compound	symmetry	system	theory	volume [Å³/atom]	expt.
Cu8NiRu3	P-3m1, No. 164	-	HSE06 hybrid DFT	12.2	-
AgCuSnTe4Zn	I-4, No. 82	-	MACE-MPA-0 (machine-learned potential)	31.4	-
AgRh5	P4/mmm, No. 123	under 4 GPa pressure	MACE-MPA-0 (machine-learned potential)	14.5	-
YLaCu	Cmcm	-	HSE12	28.8	-
CoNiTa4	I422, No. 97	under uniaxial strain of +1.5% in the [001] direction	r2SCAN meta-GGA	15.5	-
AgInSr	Imm2, No. 44	(001) in-plane biaxial strain of -1.5%	r2SCAN meta-GGA	27.1	-
As5Ga4In2P	Pmm2, No. 25	under uniaxial strain of -2.4% in the [001] direction	HSE06 hybrid DFT	24.0	-
CaSi2	P4332	-	HISS	21.4	CaSi2 (P-3m1): volume = 22.25 Å³/atom (diffraction)
HfZrSi2O8	I-4	-2.4% biaxial strain in the (001) plane	r2SCAN meta-GGA	9.5	-
low cristobalite (O2Si)	-	-	DFT (PBEsol)	14.9	volume = 14.35 Å³/atom (diffraction)
AgEuPd2Pt2	Imm2, No. 44	-	HSEsol	17.7	-
AsAu2PS8	C2, No. 5	-	r2SCAN meta-GGA	23.9	-
Cd2Hg2ZnTe5	Cm	-	DFT-LDA	32.3	-
ordered ZrTe0.25Se0.75	I4mm, No. 107	-	HSE06+D3(BJ)	20.1	-
ordered Ba0.75Sr0.25Cl2	Pm-3m, No. 221	-	r2SCAN meta-GGA	31.8	-
InAl3N3As	Pm	-	SevenNet-l3i5 (machine-learned potential)	14.3	-